crystal & symmetry & case & experimental value & theory & remark & result \\
\hline
Cu$_5$Mg & - & thin (110)-oriented layer, about 10 Å thick ({311} on the underlying cubic axes), with Pd for the outermost Cu & - & GGA-PBEsol & - & ⟨d$_{NN}$⟩ 2.501 Å; thickness excluding van der Waals radii 8.906 Å; distance from a substituted site to the nearest host atom in the film 2.513 Å \\
AlIn$_7$As$_5$Sb$_3$ & Pm, no. 6 & P substitutional on Sb (PSb) (site 1 of 3), 1 in 6 & - & r²SCAN & - & ΔE$_{sub}$ -0.14 eV \\
Pt$_2$CoNi$_3$ & Pm, no. 6 & - & - & HSE & - & calculated energy gap 0.00 eV \\
FeLa$_2$O$_4$ & I4/mmm, no. 139 & - & - & PET-OMat-S (machine-learned potential) & - & bulk modulus 116 GPa \\
FeB & Cmcm & - & FeB (Pnma): ordered moment = 1.1 μB (for Fe, 4 K, magnetisation) & rev-vdW-DF2 & - & average DOS within approximately ±0.4 eV of the Fermi level 0.806 states/eV per atom; spin polarisation near the Fermi level -52.06 %; largest atomic spin magnetic moment 1.135 Bohr magnetons \\
Fe$_2$CsS$_3$ & C2/m, no. 12 & neutral vacant S site (VS) (6-fold site), 24-atom cell & - & GGA-PBEsol & - & cell spin magnetic moment 0.000 Bohr magnetons; largest atomic spin magnetic moment 1.983 Bohr magnetons \\
FeMnSr$_2$O$_6$ & P4/mmm, no. 123 & - & - & r²SCAN & - & cell length a 3.812 Å; lattice parameter c 7.650 Å \\
K2PtSb2 & Cmcm & - & - & GGA-PBEsol & without LO-TO splitting & maximum zone-center phonon frequency (no LO-TO splitting) 215 cm⁻¹ \\
TaNiAl2 & P4/mmm & (110) surface, 4.0 Å film & - & DFT-LDA & - & average DOS within approximately ±0.2 eV of the Fermi level 0.532 states/eV per atom \\
TaMoN & P4/nmm & (101) surface, 8.6 Å film & - & optB88-vdW & - & vacuum work function 4.37 eV \\
La2Rh2Au & P4/mbm & - & - & r²SCAN & - & V/N 22.3 Å³/atom \\
SnMnTl$_2$Te$_4$ (100) surface & I$\bar{4}$2m, no. 121 & 8.4 Å film & - & HISS & not the ground state; doubtful: it includes the strain energy of another functional's geometry & surface energy σ 0.15 J m⁻² \\
AgLa$_5$Te$_8$ & I$\bar{4}$, no. 82 & neutral vacant Te site (VTe) (site 1 of 2), 28-atom cell & - & r²SCAN & - & mean outward relaxation of the nearest neighbours around the defect 0.124 Å; greatest distance moved by any host atom 2.142 Å \\
Ta4NbMo & Amm2 & - & - & PET-OMAD-S (machine-learned potential) & - & bulk modulus 180 GPa \\
Cu$_3$AlPt$_2$TaTi & Pmm2, no. 25 & - & - & GGA-PBEsol & - & V/N 14.1 Å³/atom \\
Pt3Al & P4/mbm & Ag substituting for Al, 1 in 8 & - & HSE03 & - & average DOS within approximately ±0.4 eV of the Fermi level 0.503 states/eV per atom \\
Ga$_7$P$_3$As$_4$ & Imm2, no. 44 & neutral vacant As site (VAs) (site 1 of 4), 28-atom cell & - & TM & - & calculated ε(lowest unoccupied) − ε(highest occupied) 0.000 eV \\
PdNb$_2$ & P4/nmm, no. 129 & Li substitutional on Pd (LiPd), 1 in 8 & - & r²SCAN & - & ΔE$_{sub}$ 1.06 eV \\
HfNbSn2S8 & P3m1 & Bi substituting for Sn (site 2 of 2), 1 in 6 & - & HSE06+D3(BJ) & - & average DOS within approximately ±0.4 eV of the Fermi level 0.203 states/eV per atom \\
Sc3RuAl3Sn2 & P-62m & Hf substituting for Sc, 1 in 9 & - & r²SCAN & - & ΔE$_{sub}$ 0.62 eV \\
Pd$_2$Ca$_2$Ge (010) surface & C2/c, no. 15 & 11.2 Å film & - & GGA-PBEsol & - & average DOS within approximately ±0.2 eV of the Fermi level 0.517 states/eV per atom \\
Fe2GaB2 & Cmmm & - & - & GGA-PBEsol & - & magnetic moment 0.49 μB per atom \\
AlAgYLa (110) surface & P4mm, no. 99 & 5.0 Å film & - & HSE & - & average DOS within approximately ±0.2 eV of the Fermi level 0.793 states/eV per atom \\
GaPdO$_2$ & P6$_3$/mmc, no. 194 & - & - & r²SCAN & - & cell length a 2.936 Å; lattice parameter c 12.16 Å \\